Calculated properties

At the HSEsol level, Sc2Ge2Te5 in P-3m1 shows a calculated minimum direct energy gap of 1.062 eV.
According to PBE0@PBE, ordered Sn0.125Ge0.875Se in Cm has a calculated minimum direct energy gap of 2.113 eV.
At the SevenNet-0+D3(BJ) (machine-learned potential) level, ordered Cd0.5Hg0.5Te in P-4m2 (-1% biaxial strain in the (100) plane) (remark: without LO-TO splitting) shows a highest-frequency Γ mode without LO–TO splitting of 150 cm^-1.
At the PET-MAD-S 1.6 (machine-learned potential) level, SnSi3 in P3m1 (remark: without LO-TO splitting) shows a highest-frequency Γ mode without LO–TO splitting of 468 cm^-1.
According to DFT-PBEsol, BaTi2SnO6 in P4/mmm (on the lattice of SrTi2SnO6) (remark: doubtful) has an electron effective mass of 0.59 m_e.
At the DFT-HSE06 level, an isolated sheet of ordered HfS1.5Se0.5 shows a calculated energy gap of 1.77 eV.
According to PET-OMAD-S (machine-learned potential), HfWZr2Si4 in Pm (-1% uniaxial strain along [010]) has a mean atomic volume of 16.1 A^3/atom.
According to DFT-PBEsol, RuCoSi2 in P2_1 (-2% biaxial strain in the (001) plane) has a lattice parameter a of 4.469 angstrom, a b-axis length of 4.469 angstrom, a c-axis lattice parameter of 4.661 angstrom, a ρ_calc of 7.712 g/cm³, an avg. NN distance r_NN of 2.314 angstrom and a minimum first-shell coordination distance d_min of Co of 2.308 angstrom.
At the DFT-PBE level, Na5AgF6 in P2/m (+1.6% uniaxial strain along [100]) shows a lattice parameter a of 5.930 angstrom, a b-axis length of 3.331 angstrom, a c-axis lattice parameter of 8.257 angstrom, a ρ_calc of 3.429 g/cm³, an avg. NN distance r_NN of 2.352 angstrom and a minimum first-shell coordination distance d_min of Ag of 2.454 angstrom.
According to DFT-r2SCAN, SnSi2O6 in C222 has a calculated energy gap of 3.90 eV.
According to BLYP, TlSe-type indium monotelluride (-2.25% uniaxial strain along [110]) has a mean atomic volume of 38.4 A^3/atom. Experimentally, unstrained InTe (Fm-3m) has a volume of 29.22 Å³/atom (diffraction).
At the DFT (LDA) level, VSnS4 in P2/m (-0.8% uniaxial strain along [001]) shows a calculated energy gap of 0.00 eV.